Compound	Space group	Case	Method	Remark	Result	observed
Ti4Al2CN	P-3m1	under biaxial strain of -3.6% in the (10-10) plane, other dimensions fixed	revPBE	-	density of states within about 0.2 eV of the Fermi level 0.425 states/eV per atom	-
ordered Mg0.75Zn0.25O	Pmm2	-	DFT (PBEsol)	-	lattice constant a 3.492 Å; lattice constant b 4.231 Å; lattice constant c 6.024 Å; density 3.774 g/cm³; mean distance to the nearest neighbour 2.007 Å	-
WS2 (tungsten disulphide)	P6_3/mmc	under +3% shear between [11-20] and [0001]	GFN1-xTB (tight binding)	-	hole mass (harmonic mean over directions) 0.638 m_e; energy relative to the unstrained cell 0.573 meV/atom; shear stress 0.321 GPa	WS2 (single layer, P63/mmc): hole mass 0.4 m_e (monolayer, film, 110 K, ARPES)
Hf3SiO8	Immm	Imm2-ordered	DFT (PBEsol)	-	volume 11.2 Å³/atom	-
Cr2PAs	Pmn21	-	TPSS	-	net moment 0.42 μB/atom	-
RbK5NiBi5	Pmmn	-	DFT (PBE)	-	volume 42.1 Å³/atom	-
InGa2Al2Sb5	R3m	-	PET-MAD-S 1.6 (machine-learned potential)	-	volume 30.3 Å³/atom	-
TaMoS2Te2	P-6m2	-	rev-vdW-DF2	-	energy of formation -0.56 eV/atom	-
ReWTe4 (rhenium tungsten telluride)	P-6m2	-	PET-OMAD-S (machine-learned potential)	doubtful: it includes the strain energy of another functional's geometry	energy of formation 0.13 eV/atom	-
ordered Ga0.5Al1.5O3	R3	-	HSE06@PBE	-	computed band gap 6.37 eV	Ga0.5Al1.5O3 (alloy, R-3c): band gap 7.88 eV (film, XPS energy-loss onset)
ordered Ge0.9Si0.1	R3m	-	PBE+D3(BJ)	doubtful: the gap is so narrow that the bands may be inverted	mean electron mass 0.02 m_e	-
Bi2Sb2Se3Te3	Cm	-	PBE+D3(BJ)	-	lattice constant a 19.64 Å; lattice constant b 4.206 Å; lattice constant c 7.283 Å; density 7.126 g/cm³; mean distance to the nearest neighbour 2.922 Å; β of the conventional cell 97.15 °	-
SnSi4C5	I-4m2	-	DFT (PBE)	-	mean electron mass 0.30 m_e	-
Si5CGe4	R3m	+2% biaxial strain parallel to (0001)	DFT (PBEsol)	-	volume 19.6 Å³/atom	-
FeCoB2 (iron cobalt boride)	P2_1/m	-	DFT (PBEsol)	-	shortest distance from Co to its first shell of neighbours 2.087 Å; longest distance from Co to its first shell of neighbours 2.109 Å	-
Li2TaAsO6	P4/m	-	PET-OMAD-S (machine-learned potential)	-	elastic constant C44 86.78 GPa	-
La2BiTiO6 (lanthanum bismuth titanium oxide)	Fm-3m	-	RPBE	-	density of states within about 0.2 eV of the Fermi level 0.826 states/eV per atom	-
pyrochlore indium germanate	-	-	GLLB-SC	doubtful	hole mass (harmonic mean over directions) 2.279 m_e	-
wurtzite AlN	P63mc	-	HSE06@PBE	-	computed smallest direct gap 5.526 eV	band gap 6.2 eV (adamantine, 300 K)
TiMoAlC (titanium molybdenum aluminum carbide)	P-3m1	+2% biaxial strain parallel to (0001)	PET-OMat-S (machine-learned potential)	-	energy relative to the unstrained cell 10.66 meV/atom; mean in-plane stress, positive in tension 6.105 GPa	-
SnSrHfTiO6	Pmm2	-	DFT (PBEsol)	doubtful	lattice constant c 4.205 Å	-
B6P (boron subphosphide)	R-3m	-	PET-OMat-S (machine-learned potential)	-	lowest optical phonon at the zone centre (negative if imaginary) 331.9 cm⁻¹	-
NbW2Mo2	Fmmm	+2% biaxial strain in the (100) plane, other dimensions held	DFT (PBE)	-	density of states within about 0.2 eV of the Fermi level 0.503 states/eV per atom	-
GaAlBP3	P3m1	-	DFT (PBE)	-	energy of formation -0.24 eV/atom	-